DFT results

formula & space group & system & method & remark & result & measured \\
\hline
MgNiIn4 & P4/mmm & - & r2SCAN+rVV10 & - & magnetic moment 0.00 μB/atom & - \\
tetragonal Ag$_{2}$HgGeTe$_{4}$(213) surface & I-4 & - & r2SCAN+rVV10 & may be polar & surface energy 0.43 J/m2 & - \\
tetragonal SnGe$_{2}$Si & I-42d & - & Boltzmann equation in the hybrid HSE06 & - & share of the lattice thermal conductivity that is tunnelling between modes at 300 K by the Boltzmann equation in HSE06 0.56 %; ratio of the best direction's lattice thermal conductivity to the worst's at 300 K by the Boltzmann equation in HSE06 1.16; lattice thermal conductivity in its worst direction at 300 K by the Boltzmann equation in HSE06 27.20 W/(m K); mean width of the phonons, as a share of their frequency, at 300 K by the Boltzmann equation in HSE06 0.25 %; mean lattice thermal conductivity in HSE06 at 300 K 30.04 W/(m K) & - \\
rhombohedral Y$_{2}$AsS & R-3m & - & r2SCAN, from the Fermi surface & - & mean plasma frequency 4.99 eV & - \\
ScNiCu & Pnma & - & DFT (r2SCAN) & - & resistivity at 300 K of a square wire 8 nm wide in r2SCAN 22.8 μΩ cm & - \\
rhombohedral CdGa$_{10}$O$_{16}$ & R3m & - & DFT (r2SCAN) & - & bulk modulus 186 GPa & - \\
monoclinic NdTm$_{3}$S$_{6}$ & P2$_{1}$/m & - & DFT (r2SCAN) & - & shear modulus 39 GPa; Young's modulus 102 GPa & - \\
SrLa2O4 & Fd-3m & temperature: 900, carriers: electrons, doping: 19 & DFT (r2SCAN) & - & longitudinal modulus, as AMSET was given it 138 GPa & - \\
InAlSeS2 & Cmc21 & - & r2SCAN+rVV10 & - & magnetic moment 0.00 μB/atom & - \\
trigonal tungsten hexaazide (W(N$_{3}$)$_{6}$) & P-3 & - & HSE06+D3 & - & magnetic moment 0.00 μB/atom & - \\
orthorhombic Zr$_{3}$BeN & Cmcm & - & DFT (r2SCAN) & - & shear modulus 88 GPa; Young's modulus 217 GPa & - \\
orthorhombic YAuO$_{3}$(100) surface & Pbcm & - & DFT (r2SCAN) & - & ionization potential 5.53 eV & - \\
majindeite (Mg$_{2}$Mo$_{3}$O$_{8}$) & - & (0001) surface & r2SCAN+U & may be polar & surface energy 1.36 J/m2 & - \\
monoclinic OsSbTe & P2$_{1}$/c & - & r2SCAN+rVV10 & - & lattice thermal conductivity along a at 300 K by the Boltzmann equation in r2SCAN 21.75 W/(m K); lattice thermal conductivity along b at 300 K by the Boltzmann equation in r2SCAN 22.23 W/(m K); lattice thermal conductivity along c at 300 K by the Boltzmann equation in r2SCAN 23.56 W/(m K); free path beyond which half of the heat is carried at 300 K by the Boltzmann equation in r2SCAN 98.0 nm; mean lattice thermal conductivity with one isotope of each element at 300 K by the Boltzmann equation in r2SCAN 23.48 W/(m K); share of the heat-carrying phonons' scattering that is by four-phonon collisions at 300 K by the Boltzmann equation in r2SCAN 3.4 % & - \\
orthorhombic Y$_{3}$MnO$_{7}$ & C222$_{1}$ & - & DFT (r2SCAN) & - & lowest optical vibration at Γ 89 cm⁻¹ & - \\
MgAl2SiN4 & I-42m & - & hybrid DFT (HSE06) & - & calculated least direct gap 4.68 eV & - \\
Hf7ZrO16 & P1 & - & DFT (r2SCAN) & - & lattice thermal conductivity along a at 300 K by the Boltzmann equation in r2SCAN 9.38 W/(m K); lattice thermal conductivity along b at 300 K by the Boltzmann equation in r2SCAN 9.23 W/(m K); lattice thermal conductivity along c at 300 K by the Boltzmann equation in r2SCAN 8.26 W/(m K); free path beyond which half of the heat is carried at 300 K by the Boltzmann equation in r2SCAN 61.9 nm; mean lattice thermal conductivity with one isotope of each element at 300 K by the Boltzmann equation in r2SCAN 9.15 W/(m K); share of the heat-carrying phonons' scattering that is by four-phonon collisions at 300 K by the Boltzmann equation in r2SCAN 2.6 % & - \\
monoclinic CuIn$_{5}$Te$_{8}$(001) surface & C2 & - & r2SCAN+rVV10 & - & surface energy 0.47 J/m2 & - \\
tetragonal AgInSnSe$_{4}$ & I-4 & - & r2SCAN+rVV10 & - & lattice thermal conductivity along a at 300 K by the Boltzmann equation in r2SCAN 1.59 W/(m K); lattice thermal conductivity along b at 300 K by the Boltzmann equation in r2SCAN 1.59 W/(m K); lattice thermal conductivity along c at 300 K by the Boltzmann equation in r2SCAN 2.16 W/(m K); free path beyond which half of the heat is carried at 300 K by the Boltzmann equation in r2SCAN 56.5 nm; mean lattice thermal conductivity with one isotope of each element at 300 K by the Boltzmann equation in r2SCAN 1.79 W/(m K); share of the heat-carrying phonons' scattering that is by four-phonon collisions at 300 K by the Boltzmann equation in r2SCAN 22.8 % & AgInSnSe4 (alloy, I-42d): thermal conductivity 0.47 W/(m K) (295 K) \\
orthorhombic Ni$_{5}$GaAl$_{2}$ & Cmmm & - & DFT (r2SCAN) & - & magnetic moment 0.00 μB/atom & - \\
Pd3Pb2S2 & I213 & - & r2SCAN+rVV10 & - & volume 20.6 Å³/atom & - \\
hexagonal ScAlCO & P6$_{3}$mc & - & PBEsol, with HSE06's band energies & - & acoustic phonons' share of the holes' resistance, to the nearest 5% 15 %; momentum relaxation time of holes 28 fs; hole mobility along c, where the crystal is tetragonal, trigonal or hexagonal 17 cm²/(V s); hole mobility from full matrix elements, along the best axis 77 cm²/(V s); size of the Seebeck coefficient with 10¹⁸ holes per cm³, by that model 510 μV/K; holes' density-of-states mass on HSE06's bands 1.76 mₑ & - \\
monoclinic Zn$_{2}$Al$_{2}$S$_{5}$ & C2 & - & DFT (r2SCAN) & - & volume 20.7 Å³/atom & - \\
orthorhombic Cu$_{3}$VSe$_{2}$S$_{2}$ & Cmm2 & - & r2SCAN with spin-orbit coupling & - & spin splitting at the conduction edge in r2SCAN 0.000 meV; linear coefficient of the conduction edge's spin splitting in r2SCAN 0.02 eV Å; share of Rashba's pattern in the conduction edge's spins in r2SCAN 0.00 %; valley splitting of the valence edge in r2SCAN 0.000 meV & - \\